Computed values

Measurements on NbN (P-6m2) find a volume of 10.44 Å³/atom (diffraction). PET-OMAD-S (machine-learned potential) predicts that WC-type NbN has a volume of 10.7 Å³/atom.